DFT results

1. ordered Na0.5Li0.5Te in P6_3/mmc, hexagonal: PBEsol+D3(BJ) (remark: doubtful: it includes the strain energy of another functional's geometry) E_f -0.64 eV atom⁻¹
2. Ge2SiN4 in Pm, monoclinic: HSE06@PBE computed lowest direct band-gap energy E_dir 4.425 eV
3. MgIn3 in I4/mmm, tetragonal: PBE DOS within ~0.2 eV of E_F 0.438 states/eV per atom, mean carrier speed at the Fermi energy 12.19 10⁵ m/s, Voigt–Reuss–Hill shear modulus 7.63 GPa, aggregate Young's modulus Y (VRH) 21.41 GPa, relative total energy (P4/mmm phase taken as zero) -3.20 meV per atom, Poisson's ratio (Hill) 0.404
4. Ti2Si3C5 in R3m, rhombohedral, under biaxial strain of +3% in the (0001) plane: PBE relative change in the (0001) interplanar spacing -1.500 %
5. TaWMo2P4 in P3m1, trigonal: PET-MAD-S 1.6 (machine-learned potential) (remark: doubtful: it relaxed to a cell whose proportions differ from the given one's by over 8%) min. optical phonon freq. at Γ (imag. as negative) -59.03 cm-1
6. HgZnSSe in R3m, rhombohedral, under biaxial strain of +2% in the (0001) plane: PBEsol V/N 24.4 Å³ per atom
7. SnGeBi4Se8, free-standing 2D crystal: LDA ionization energy 5.50 eV
8. silicon carbide in P-6m2, hexagonal, +2% [1-100] uniaxial strain: rev-vdW-DF2 V/N 14.0 Å³ per atom [expt.: unstrained SiC (R3m): volume = 10.33 Å³/atom (diffraction)]
9. HfGe2TiO8 in C2/m, monoclinic: r²SCAN0 computed lowest direct band-gap energy E_dir 4.300 eV
10. GaAlNP in Pmc21, -1.5% biaxial strain in the (001) plane: SevenNet-l3i5 (machine-learned potential) V/N 14.9 Å³ per atom
11. PtGe3SeSTe2 in Pm: PBE mass density 6.980 g/cm3, average nearest-neighbour interatomic distance 2.661 Å, a 5.811 Å, length of lattice vector b 3.958 Å, unit cell dimension c 8.064 Å, angle β between the conventional lattice vectors a and c 91.56 °
12. FeAuNi2 in Pmma: AM05 net magnetization 1.08 Bohr magnetons per atom